DFT results

Calculations on the Se_i⁰ defect in Ba3SSe2 in C2/c, monoclinic (calculated in a cell of 36 atoms) with r²SCAN+D3(BJ)-ATM yield a calculated largest Eg near the Fermi energy of 2.213 eV and a calculated HOMO-LUMO energy gap ΔEHL of 2.213 eV.
Calculations on the Sn_In defect (site 3 of 3) in ordered Sc0.375In0.375Ga0.25N in Pm, monoclinic (1 of 6 replaced) with N12 yield a calculated largest Eg near the Fermi energy of 1.223 eV and a calculated HOMO-LUMO energy gap ΔEHL of 0.000 eV.
Calculations on the O_N defect in CaF2-type uranium dinitride (1 of 32 replaced) with DFT-HSE06 yield a calculated largest Eg near the Fermi energy of 1.503 eV and a calculated HOMO-LUMO energy gap ΔEHL of 0.000 eV.
With HISS, we obtain for P substituting for Se (site 2 of 3) in Na2GeSe3 in P21/c (1 in 12) a calculated largest Eg near the Fermi energy of 1.855 eV, a calculated HOMO-LUMO energy gap ΔEHL of 1.855 eV, a total spin magnetic moment of the cell of 1 μB and a largest single-site spin moment (m_max) of 0.432 μB. As measured, undoped Na2GeSe3 (P21/c) has a band gap of 2.6 eV (absorption edge in optical transmission).
With DFT-r2SCAN, we obtain for Hg5O4Br2 in Ibam a calculated largest Eg near the Fermi energy of 0.393 eV and a calculated HOMO-LUMO energy gap ΔEHL of 0.393 eV.
With DFT-HSE06, we obtain for MnCa2SbO6 in C2/m, monoclinic (remark: not the ground state) a calculated largest Eg near the Fermi energy of 2.576 eV, a calculated HOMO-LUMO energy gap ΔEHL of 2.576 eV and a largest single-site spin moment (m_max) of 3.486 μB.
Calculations on monoclinic hafnium(IV) oxide in P21/c, monoclinic with PBE0 yield a calculated largest Eg near the Fermi energy of 6.405 eV and a calculated HOMO-LUMO energy gap ΔEHL of 6.405 eV. As measured, it has a band gap of 5.7 eV (monoclinic).
Calculations on delafossite YCuO2 in R-3m with HSE06+SOC yield a calculated largest Eg near the Fermi energy of 4.088 eV and a calculated HOMO-LUMO energy gap ΔEHL of 4.088 eV. Measurements on YCuO2 (phase not stated) find an optical gap of 3.5 eV.
With HSE06+D3(BJ), we obtain for Ga8Te3Se5 in P3m1 a calculated largest Eg near the Fermi energy of 1.093 eV and a calculated HOMO-LUMO energy gap ΔEHL of 1.093 eV.
Calculations on the Te_Zn defect (6-fold site) in tetragonal dizinc titanate (1 of 8 replaced) with DFT-HSE06 (remark: doubtful) yield a calculated largest Eg near the Fermi energy of 1.381 eV. Experiment gives undoped Zn2TiO4 (cubic inverse spinel, Fd-3m) an optical gap of 3.44 eV (direct Tauc plot, phase assigned within multiphase powder, diffuse reflectance Tauc plot).
With r²SCAN+rVV10, we obtain for the Se_Br defect (2-fold site) in CdInBr3 in Pnma, orthorhombic (1 of 24 replaced) (remark: doubtful) a calculated largest Eg near the Fermi energy of 1.295 eV.
With DFT-HSE06, we obtain for As substituting for S (next to 1 Bi and 2 In) in Bi2InS4I in C2/m (1 in 24) a calculated largest Eg near the Fermi energy of 1.010 eV, a calculated HOMO-LUMO energy gap ΔEHL of 0.668 eV, a total spin magnetic moment of the cell of 1 μB and a largest single-site spin moment (m_max) of 0.297 μB.
With DFT-HSE06, we obtain for a neutral Se vacancy (next to 2 Cd and 2 Zn) in Cd3ZnSSe3 in Amm2 (32-atom cell) a calculated largest Eg near the Fermi energy of 1.687 eV and a calculated HOMO-LUMO energy gap ΔEHL of 1.687 eV.
Calculations on the Ta_V defect in scandium orthovanadate in Cmcm, orthorhombic (1 of 6 replaced) with MS2 yield a calculated largest Eg near the Fermi energy of 3.564 eV and a calculated HOMO-LUMO energy gap ΔEHL of 3.564 eV. When undoped ScVO4 (I41/amd) is measured, the optical gap is 3.49 eV (77 K, lowest band of the luminescence excitation spectrum).
Calculations on the V_O⁰ defect in rhombohedral sodium metaniobate in R3c, rhombohedral (calculated in a cell of 40 atoms) with HSE12 (remark: doubtful: the cells may differ in a second way, such as a distortion that only some of them made, so their differences needn't come from the stated change) yield a calculated largest Eg near the Fermi energy of 2.688 eV. In the lab, undoped NaNbO3 (Pbcm) shows a band gap of 3.78 eV (295 K, spectroscopic ellipsometry).
Calculations on the Ir_Ga defect (site 1 of 2) in β-gallium sesquiselenide in Cc, monoclinic (1 of 12 replaced) with r²SCAN+rVV10 yield a calculated largest Eg near the Fermi energy of 0.325 eV and a calculated HOMO-LUMO energy gap ΔEHL of 0.325 eV. Experiment gives undoped Ga2Se3 (β, Cc) a band gap of 1.98 eV (300 K, indirect, optical absorption).
Calculations on the V_Te⁰ defect in LiRbTe in P4/nmm, tetragonal (calculated in a cell of 48 atoms) with HISS yield a calculated largest Eg near the Fermi energy of 2.203 eV and a calculated HOMO-LUMO energy gap ΔEHL of 1.321 eV.
Calculations on the V_O⁰ defect (4-fold site) in antarcticite (CaH12O6Cl2) (calculated in a cell of 42 atoms) with DFT-r2SCAN yield a calculated largest Eg near the Fermi energy of 5.678 eV and a calculated HOMO-LUMO energy gap ΔEHL of 5.678 eV.
With DD-RSH-CAM, we obtain for the As_S defect in ordered MgS0.25Te0.75 in Pmm2, orthorhombic (1 of 4 replaced) (remark: doubtful) a calculated largest Eg near the Fermi energy of 1.721 eV.
With RS-DDH, we obtain for Co substituting for Be in BeTe in F-43m (1 in 16) a calculated largest Eg near the Fermi energy of 2.069 eV, a calculated HOMO-LUMO energy gap ΔEHL of 2.069 eV, a total spin magnetic moment of the cell of 3 μB and a largest single-site spin moment (m_max) of 2.467 μB. Measurements on undoped BeTe (F-43m) find a band gap of 2.8 eV.
Calculations on the Se_S defect (next to 3 Cu and 1 Si) in Cu2SiS3 in Cm, monoclinic (1 of 18 replaced) with MS1 yield a calculated largest Eg near the Fermi energy of 1.574 eV and a calculated HOMO-LUMO energy gap ΔEHL of 1.574 eV. In the lab, undoped Cu2SiS3 (phase not stated) shows a band gap of 2.56 eV.
With PBEsol+U, we obtain for the H_i⁰ defect in CuMn2As2O8 in P-1, triclinic (calculated in a cell of 26 atoms) (remark: doubtful: the moment doesn't fit the electron count, so bands are partly filled on this k-mesh) a calculated largest Eg near the Fermi energy of 0.671 eV and a calculated HOMO-LUMO energy gap ΔEHL of 0.000 eV.
With HISS, we obtain for the V_S⁰ defect (site 6 of 7) in a sheet of Mo3Nb2S7Se3 (calculated in a cell of 30 atoms) a calculated largest Eg near the Fermi energy of 0.805 eV and a calculated HOMO-LUMO energy gap ΔEHL of 0.322 eV.
With HSE12, we obtain for the Rh_Mg defect (site 1 of 2) in dimagnesium silicate in P-3m1, trigonal (1 of 12 replaced) (remark: doubtful) a calculated largest Eg near the Fermi energy of 3.102 eV. When undoped Mg2SiO4 (forsterite, Pnma) is measured, the band gap is 8.4 eV (single crystal).